{"compound": "CsI3(001)", "space_group": "Pnma, orthorhombic", "system": "10.1 Å film", "method": "DFT (PBEsol)", "average nearest-neighbor distance ⟨d_NN⟩ [Å]": 3.121, "slab thickness between the outermost nuclei [Å]": 9.881, "shortest interatomic distance [Å]": 2.829}
{"compound": "AuPt(110)", "space_group": "P4/mmm, tetragonal", "system": "9.9 Å film", "method": "DFT (PBEsol)", "E_surf [J/m^2]": 1.67}
{"compound": "NiSb2Sn(11-20)", "space_group": "R3m, rhombohedral", "system": "8.4 Å film", "method": "DFT (PBEsol)", "average DOS within approximately ±0.2 eV of the Fermi level [states/eV per atom]": 0.604}
{"compound": "Pt3SSe4Te(010)", "space_group": "Cm, monoclinic", "system": "5.7 Å film", "method": "DFT (PBEsol)", "average DOS within approximately ±0.2 eV of the Fermi level [states/eV per atom]": 0.455}
{"compound": "MgO", "system": "(110)-cut slab, about 7 Å thick, with Zn for the outermost Mg", "method": "DFT (PBEsol)", "IP [eV]": 5.74}
{"compound": "Ge2S6Sn", "space_group": "C2, monoclinic", "method": "DFT (PBEsol)", "formation energy from the elements [eV per atom]": -0.28}
{"compound": "AgSc", "system": "(110)-cut slab, about 10 Å thick", "method": "r2SCAN+rVV10", "average DOS within approximately ±0.2 eV of the Fermi level [states/eV per atom]": 0.954}
{"compound": "NiO6Ti3", "space_group": "R3, rhombohedral", "method": "PET-OMat-S (machine-learned potential)", "second-order elastic constant C44 [GPa]": 65.85, "ν_H": 0.342}
{"compound": "TiNiAl4", "space_group": "Amm2", "system": "(010) surface, 7.8 Å film", "method": "DFT (PBE)", "average DOS within approximately ±0.2 eV of the Fermi level [states/eV per atom]": 0.593}
{"compound": "Hf2Zr2Nb2C3N3", "space_group": "Pm", "method": "DFT (PBEsol)", "volume per atom [A^3/atom]": 11.6}
{"compound": "Li4O8SSe", "space_group": "P-1, triclinic", "method": "DFT (PBE)", "effective mass of electrons [m₀]": 1.05}
{"compound": "SnSiO4", "space_group": "I-4", "system": "(100) surface, 8.0 Å film", "method": "DFT-LDA", "electron affinity χ [eV]": 5.93}
{"compound": "Mg2Zn3S3Se2", "space_group": "R3m", "system": "(11-20) surface, 7.9 Å film", "method": "DFT (PBEsol)", "calculated minimum direct band gap [eV]": 2.574}
{"compound": "Ge2BiSbTe5", "space_group": "Cm", "system": "(010) surface, 12.3 Å film", "method": "DFT (PBEsol)", "IP [eV]": 4.75}
{"compound": "GeO4Zr(001)", "space_group": "I41/a, tetragonal", "system": "10.7 Å film", "method": "optB88-vdW", "electron affinity χ [eV]": 4.07}
{"compound": "SnSi3CGe3", "space_group": "Cm", "system": "(010) surface, 5.7 Å film", "method": "rev-vdW-DF2", "work function [eV]": 4.63}
{"compound": "Sn3ZnO4", "space_group": "Pmm2", "system": "sheet, 2 layers", "method": "DFT-LDA", "remark": "doubtful", "electron affinity χ [eV]": 2.90}
{"compound": "Mo2SSe3", "space_group": "P3m1, trigonal", "system": "neutral molybdenum vacancy (VMo) (next to 6 Se), 24-atom cell, from the pure elements", "method": "PBE+D3(BJ)", "defect formation enthalpy ΔH_f [eV]": 5.21}
{"compound": "MoSe4W", "space_group": "C2/m, monoclinic", "system": "ultrathin sheet, 2 layers", "method": "HSEsol", "calculated electronic band gap [eV]": 1.79, "expt.": "Mo0.5W0.5Se2 (monolayer, P63/mmc): optical gap 1.65 eV (monolayer, 12 K, photoluminescence)"}
{"compound": "thortveitite-type Ge2In2O7(110)", "space_group": "C2/m, monoclinic", "system": "15.9 Å film", "method": "PET-OMAD-S (machine-learned potential)", "E_surf [J/m^2]": 0.97}
{"compound": "CHf2N(010)", "space_group": "Pmmn, orthorhombic", "system": "4.5 Å film", "method": "MACE-MPA-0 (machine-learned potential)", "E_surf [J/m^2]": 1.82}
{"compound": "Pt3Al", "space_group": "Pm-3m", "system": "Fe substituting for Al, 1 in 8", "method": "DFT (PBE)", "average DOS within approximately ±0.4 eV of the Fermi level [states/eV per atom]": 0.634, "spin polarization P close to the Fermi level [%]": 0.13, "total magnetic moment per cell [μ_B]": 4.745, "largest atomic spin magnetic moment [μ_B]": 3.431}
{"compound": "AsFe2I", "space_group": "P4mm, tetragonal", "method": "rev-vdW-DF2", "average DOS within approximately ±0.4 eV of the Fermi level [states/eV per atom]": 0.710, "spin polarization P close to the Fermi level [%]": -7.27, "G_H [GPa]": 26.27, "Young's modulus E in the Hill approximation [GPa]": 65.80, "second-order elastic constant C11 [GPa]": 95.39, "second-order elastic constant C12 [GPa]": 59.47}
{"compound": "wurtzite CdTe(10-10)", "system": "11.9 Å film", "method": "DFT (PBEsol)", "IP [eV]": 5.26, "expt.": "CdTe (phase not stated): ionisation energy 5.78 eV (p-type, quoted as hole affinity)"}
{"compound": "GeSeSn2Te2(11-20)", "space_group": "P3m1, trigonal", "system": "6.4 Å film", "method": "HSE06@PBE", "IP [eV]": 4.65}
{"compound": "BBe2CsF2O3", "space_group": "R32, rhombohedral", "method": "DFT (PBE)", "lattice parameter a [Å]": 4.486, "unit-cell edge length c [Å]": 21.84, "expt.": "a = 4.457, c = 21.31 Å (293 K, diffraction)"}
{"compound": "Br3Cr", "space_group": "R-3, rhombohedral", "method": "DFT (r2SCAN)", "magnetic moment [μ_B/atom]": 0.75, "expt.": "saturation moment per atom 0.75 μB"}
{"compound": "CaSn(010)", "space_group": "Cmcm, orthorhombic", "system": "11.5 Å film", "method": "DFT-LDA", "average DOS within approximately ±0.2 eV of the Fermi level [states/eV per atom]": 0.468}
{"compound": "Ag4CsK3O4", "space_group": "Imm2, orthorhombic", "method": "DFT-LDA", "formation energy from the elements [eV per atom]": -0.88}
{"compound": "La2O2Se(11-20)", "space_group": "P-3m1, trigonal", "system": "4.0 Å film", "method": "HSE06@PBE", "calculated electronic band gap [eV]": 3.53}
{"compound": "MgPb(100)", "space_group": "C2/m, monoclinic", "system": "5.5 Å film", "method": "PET-OMAD-S (machine-learned potential)", "E_surf [J/m^2]": 0.38}
{"compound": "AlNi(11-20)", "space_group": "R-3m, rhombohedral", "system": "4.1 Å film", "method": "DFT (PBEsol)", "work function [eV]": 4.41, "expt.": "AlNi (CsCl structure (B2), Pm-3m): work function 4.81 eV ((110) face, photoemission low-energy cutoff)"}